Computed values

1. Cr3Rh13 (Amm2): PET-OMat-S (machine-learned potential) shear modulus (Hill average) 131.4 GPa, Young's modulus (Hill average) 325.1 GPa, Poisson's ratio (Hill average) 0.236, longitudinal speed of sound in a polycrystal 5.809 km/s, transverse speed of sound in a polycrystal 3.413 km/s, elastic Debye temperature 470.2 K
2. Bi₂AuCuSr₄ (P4/mmm): DFT-PBEsol shear modulus (Hill average) 22.41 GPa, Young's modulus (Hill average) 56.28 GPa, elastic constant C11 67.46 GPa, elastic constant C12 29.08 GPa, elastic constant C13 19.20 GPa, elastic constant C33 75.47 GPa
3. Nb2VMo (P4/mmm): MACE-MPA-0 (machine-learned potential) shear modulus (Hill average) 36.37 GPa, Young's modulus (Hill average) 102.5 GPa, elastic constant C11 334.2 GPa, elastic constant C12 107.8 GPa, elastic constant C13 115.2 GPa, elastic constant C33 346.9 GPa
4. TiNb5NiPt (Pmm2): SevenNet-0 (machine-learned potential) shear modulus (Hill average) 38.47 GPa, Young's modulus (Hill average) 107.8 GPa, Poisson's ratio (Hill average) 0.402, longitudinal speed of sound in a polycrystal 5.012 km/s, transverse speed of sound in a polycrystal 2.031 km/s, elastic Debye temperature 266.0 K
5. PbMn₄Sr₂Si₃ (Amm2): PET-OMat-S (machine-learned potential) shear modulus (Hill average) 36.25 GPa, Young's modulus (Hill average) 85.74 GPa, Poisson's ratio (Hill average) 0.183, longitudinal speed of sound in a polycrystal 3.996 km/s, transverse speed of sound in a polycrystal 2.490 km/s, elastic Debye temperature 303.5 K
6. PbCu₂Hf₂SiAs₂ (P-4m2): PET-OMat-S (machine-learned potential) shear modulus (Hill average) 49.88 GPa, Young's modulus (Hill average) 131.1 GPa, elastic constant C11 193.5 GPa, elastic constant C12 87.50 GPa, elastic constant C13 85.64 GPa, elastic constant C33 159.9 GPa
7. ZrBiLaCaO₆ (R3): SevenNet-0 (machine-learned potential) shear modulus (Hill average) 39.87 GPa, Young's modulus (Hill average) 102.8 GPa, elastic constant C11 174.8 GPa, elastic constant C12 88.94 GPa, elastic constant C13 46.43 GPa, elastic constant C33 86.49 GPa
8. cubic CsPbCl3 (Pm-3m): DFT (LDA) shear modulus (Hill average) 11.31 GPa, Young's modulus (Hill average) 30.24 GPa, elastic constant C11 74.77 GPa, elastic constant C12 8.76 GPa, elastic constant C44 4.43 GPa, Poisson's ratio (Hill average) 0.336; vs expt.: shear modulus 5.67 GPa (cubic perovskite, 323 K, Hill average of single-crystal constants, pulse ultrasonic elastic constants), C44 5.04 GPa (by ultrasound), Poisson's ratio 0.373 (cubic perovskite, single crystal, 323 K, isotropic Hill average from single-crystal elastic constants, ultrasonic pulse)